A neutral vacancy on the S sublattice (VS) (site 1 of 2) in a sheet of Sb2SSeTe (20-atom host supercell) was studied in HSE, where its calculated largest spacing between adjacent energy levels near the Fermi level equals 0.820 eV and its calculated gap between the highest occupied and lowest unoccupied levels equals 0.254 eV. Measurements on undoped CuBS2 (I-42d) find a band gap of 3.61 eV (powder, UV-Vis diffuse reflectance). Zn substituting for Cu in CuBS2 (I-42d) (6.25% Zn) was studied in GGA-PBEsol, where its calculated largest spacing between adjacent energy levels near the Fermi level equals 1.568 eV and its calculated gap between the highest occupied and lowest unoccupied levels equals 0.000 eV. Within WC, orthorhombic Ca<sub>3</sub>C<sub>3</sub>Cl<sub>2</sub> (Cmcm, #63) is found to have a calculated largest spacing between adjacent energy levels near the Fermi level of 1.234 eV and a calculated gap between the highest occupied and lowest unoccupied levels of 1.234 eV. A V<sub>Ge</sub>[0] center in cubic PtGeTe (P2<sub>1</sub>3, #198) (simulation box of 24 atoms) was studied in HSE12s, where its calculated largest spacing between adjacent energy levels near the Fermi level equals 0.383 eV and its calculated gap between the highest occupied and lowest unoccupied levels equals 0.383 eV. Within HSE, As substituting for S (next to 2 Au) in LaAuS2 (Pc) (1 in 16) is found to have a calculated largest spacing between adjacent energy levels near the Fermi level of 1.441 eV, a calculated gap between the highest occupied and lowest unoccupied levels of 1.441 eV and a M<sub>tot</sub> per cell of 1 Bohr magnetons. Within HSE, a Ge<sub>As</sub> center in tetragonal NaMgAsO<sub>4</sub> (I-4, #82) (1 of 5 replaced) is found to have a calculated largest spacing between adjacent energy levels near the Fermi level of 4.282 eV, a calculated gap between the highest occupied and lowest unoccupied levels of 0.569 eV, a M<sub>tot</sub> per cell of 1 Bohr magnetons and a highest spin magnetic moment among all atomic sites of 0.221 Bohr magnetons. Within DFT-LDA, rhombohedral Na<sub>2</sub>AgSbBr<sub>6</sub> (R3, #146) is found to have a calculated largest spacing between adjacent energy levels near the Fermi level of 1.759 eV and a calculated gap between the highest occupied and lowest unoccupied levels of 1.759 eV. A V<sub>S</sub>[0] center (site 2 of 7) in monoclinic In<sub>2</sub>Sn<sub>3</sub>S<sub>7</sub> (P2<sub>1</sub>/m, #11) (simulation box of 48 atoms) was studied in DD-RSH-CAM, where its calculated largest spacing between adjacent energy levels near the Fermi level equals 1.303 eV and its calculated gap between the highest occupied and lowest unoccupied levels equals 1.303 eV. Within GGA-PBEsol, MgZn5S5Se (Pm) is found to have a calculated largest spacing between adjacent energy levels near the Fermi level of 1.871 eV and a calculated gap between the highest occupied and lowest unoccupied levels of 1.871 eV. Within HSE, trigonal Hg<sub>3</sub>Zn<sub>5</sub>S<sub>5</sub>Se<sub>3</sub> (P3m1, #156) is found to have a calculated largest spacing between adjacent energy levels near the Fermi level of 0.682 eV and a calculated gap between the highest occupied and lowest unoccupied levels of 0.682 eV. Within evGW@r²SCAN, a neutral Li-on-Na antisite in Na2LiRhH6 (P-3m1) (60-atom cell) is found to have a calculated largest spacing between adjacent energy levels near the Fermi level of 5.840 eV and a calculated gap between the highest occupied and lowest unoccupied levels of 5.840 eV. A Pb<sub>Ge</sub> center (site 2 of 6) in monoclinic Ge<sub>8</sub>S<sub>3</sub>Se<sub>3</sub>Te<sub>2</sub> (Cm, #8) (1 of 16 replaced) was studied in r²SCAN+rVV10, where its calculated largest spacing between adjacent energy levels near the Fermi level equals 0.955 eV and its calculated gap between the highest occupied and lowest unoccupied levels equals 0.955 eV.